Computed values

Q: What does DFT (LDA) give for rhombohedral ordered GeS1.5Se0.5 (space group R-3m)?
A: The crystal density is 4.589 g cm⁻³, the mean distance to the closest neighbouring atom is 2.422 Å, the lattice parameter a is 6.963 Å, the c is 16.57 Å and the average distance from Ge to its 6 nearest neighbors is 2.432 Å.

Q: What does DFT-PBE give for Ba2BiTaO6 (space group Pm)?
A: The lattice parameter a is 4.079 Å, the unit-cell parameter b is 8.046 Å and the c is 5.571 Å.

Q: What does MACE-MPA-0 (machine-learned potential) give for the (100) facet of tetragonal SrPbHf2O6 (space group I-42m) (slab thickness = 11.4 Å)?
A: The surface energy is 1.07 J/m².

Task: estimate the DFT-PBE result for Si-site Al (Al_Si) in monoclinic ordered Ge0.75Si0.25O2 (space group C2/m) (1 out of 4).
Answer: theoretical largest energy gap near the Fermi level 2.343 eV and theoretical E_gap (HOMO-LUMO) 0.000 eV

Task: estimate the DFT-r2SCAN result for a neutral vacant Ti site (Va_Ti) (next to 1 C and 2 N) in orthorhombic Ti4CN (space group Cmmm) (24-atom supercell).
Answer: DOS near E_F (about ±0.4 eV) 0.599 states/eV per atom

In the lab, bulk AgCl (Fm-3m) shows a smallest direct gap of 5.15 eV (single crystal, direct transition at zone centre).
Task: estimate the GLLB-SC result for the (001) facet of rocksalt silver chloride (space group Fm-3m) (slab thickness = 22.2 Å).
Answer: theoretical direct gap E_g,dir 3.809 eV

In the lab, Na2SeO4 (Fddd) shows a volume of 13.94 Å³/atom (diffraction).
Q: What does DFT (LDA) give for orthorhombic sodium selenate (space group Fddd)?
A: The average volume per atom is 13.1 Å³ per atom.

Q: What does DFT-PBE give for a neutral vacant Ge site (Va_Ge) in orthorhombic Ge2N2O (space group Cmc21) (30-atom supercell)?
A: The cell spin magnetic moment is 4 Bohr magnetons and the maximum spin magnetic moment on a single atom is 0.436 Bohr magnetons.

Q: What does DFT-PBE give for a 2D form of monoclinic zinc tungstate (space group C2/c) (1 layer thick)?
A: The EA is 4.18 eV.

Q: What does PET-OMAD-S (machine-learned potential) give for a neutral N interstitial (N_i) in hexagonal CrMoCN (space group P-6m2) (32-site supercell, all Δμ = 0 relative to the elemental phases)?
A: The E_f is 2.94 eV.

Q: What does r²SCAN+rVV10 give for In-site Pb (Pb_In) in rhombohedral InScO3 (space group R3c) (1 out of 8)?
A: The substitution energy E_sub is 2.67 eV.

Task: estimate the DFT-PBEsol result for the (110) facet of HP3-silicon disulfide (slab thickness = 13.3 Å).
Answer: surface energy 0.70 J/m²

Task: estimate the HSE06@PBE result for the (100) facet of orthorhombic RbNaLi2O2 (space group Pmn21) (slab thickness = 6.9 Å).
Answer: EA 1.35 eV

Task: estimate the DFT (LDA) result for neutral interstitial H (H_i) in tetragonal Si2GeC (space group P-4m2) (32-site supercell, all Δμ = 0 relative to the elemental phases) (remark: doubtful: it includes the strain energy of another functional's geometry).
Answer: E_f 0.24 eV

Q: What does DFT-PBEsol give for a neutral Li interstitial in beta-Si3N4 (space group P63/m) (42-atom cell)?
A: The maximum host-atom displacement Δr_max is 0.067 Å.

Task: estimate the PBE+D3(BJ) result for monoclinic In6TeSSe4 (space group Cm).
Answer: E_f -0.46 eV atom⁻¹

As measured, AlAs (F-43m) has an ionisation energy of 6 eV.
Q: What does DFT-PBEsol give for the (10-10) facet of wurtzite aluminum arsenide (slab thickness = 17.4 Å)?
A: The E_vac − E_VBM is 5.35 eV.

Experiment gives the (100) surface of Ga2O3 (C2/m) an electron affinity of 4 eV (single crystal, (100) face, photoemission spectroscopy).
Q: What does HSE06@PBE give for the (100) facet of monoclinic gallium oxide (slab thickness = 6.0 Å)?
A: The EA is 4.42 eV.

Task: estimate the WC result for the (010) facet of orthorhombic Fe3Pd (space group Cmmm) (slab thickness = 6.3 Å).
Answer: DOS near E_F (about ±0.2 eV) 0.915 states/eV per atom, spin polarization ratio near the Fermi energy -65.16 % and maximum spin magnetic moment on a single atom 2.973 Bohr magnetons

Task: estimate the DFT-PBE result for the (010) facet of orthorhombic ZrTi2N3 (space group Immm) (slab thickness = 6.6 Å).
Answer: mean distance to the closest neighbouring atom 2.108 Å, film thickness measured between the outermost atomic centers 4.537 Å and minimum atomic pair distance r_min 2.026 Å

Q: What does PBE+D3(BJ) give for the (110) facet of tetragonal ordered NaBr0.5Cl0.5 (space group P4/mmm) (slab thickness = 11.5 Å)?
A: The theoretical direct gap E_g,dir is 4.669 eV.

Task: estimate the WC result for Sn-site Bi (Bi_Sn) (next to 4 Si) in trigonal SnGeSi (space group P3m1) (1 out of 8).
Answer: DOS near E_F (about ±0.4 eV) 0.205 states/eV per atom

Task: estimate the DFT-r2SCAN result for monoclinic NaGeTaO5 (space group C2/c).
Answer: theoretical band-gap energy 4.00 eV

Task: estimate the GLLB-SC result for monoclinic WMoSSe3 (space group Cm) (remark: doubtful).
Answer: electron band mass 0.60 m₀